DFT results

When unstrained MnSiN2 (Pna21) is measured, the volume is 10.83 Å³/atom (diffraction). We ran DFT-PBEsol on manganese silicon nitride (MnSiN<sub>2</sub>) (Cm) (-4.5% strain applied along the [001] axis) and found that its average volume per atom is 9.2 Å³ per atom.
We ran DFT-r2SCAN on AlBGaN<sub>3</sub> (P3m1) and found that its average volume per atom is 9.3 Å³ per atom.
When ScGa2AlN4 (Cm) is calculated with MACE-MPA-0 (machine-learned potential), the average volume per atom is 10.0 Å³ per atom.
We ran SevenNet-0 (machine-learned potential) on Mn5Pt2Pd3 (P2/m) (+3.6% biaxial strain in the (010) plane) and found that its average volume per atom is 15.6 Å³ per atom.
We ran PBE+U on Mn<sub>2</sub>Ni<sub>2</sub>O<sub>7</sub> (Fd-3m) and found that its average volume per atom is 9.8 Å³ per atom.
When GdLa<sub>3</sub>O<sub>6</sub> (P3m1) is calculated with DFT (LDA), the average volume per atom is 15.0 Å³ per atom.
When Cs2PdF6 (Fm-3m) is measured, the volume is 20.25 Å³/atom (diffraction). When Cs2PdF6 (Fm-3m) is calculated with DFT-PBEsol, the average volume per atom is 19.9 Å³ per atom.
When eta-Cu<sub>2</sub>In is calculated with MACE-MPA-0 (machine-learned potential), the average volume per atom is 15.5 Å³ per atom.
We ran r²SCAN+rVV10 on ordered In<sub>0.5</sub>Ga<sub>0.5</sub>Se (P6<sub>3</sub>mc) and found that its average volume per atom is 27.0 Å³ per atom.
When TaTi (Cmmm) (+3% strain applied along the [100] axis) is calculated with DFT-PBEsol, the average volume per atom is 17.1 Å³ per atom.
When As<sub>5</sub>B<sub>4</sub>Ga (Imm2) (under 0.5 GPa pressure) is calculated with DFT-PBEsol, the average volume per atom is 15.1 Å³ per atom.
We ran PET-MAD-S 1.6 (machine-learned potential) on SbGaP2 (P-4m2) and found that its average volume per atom is 24.7 Å³ per atom.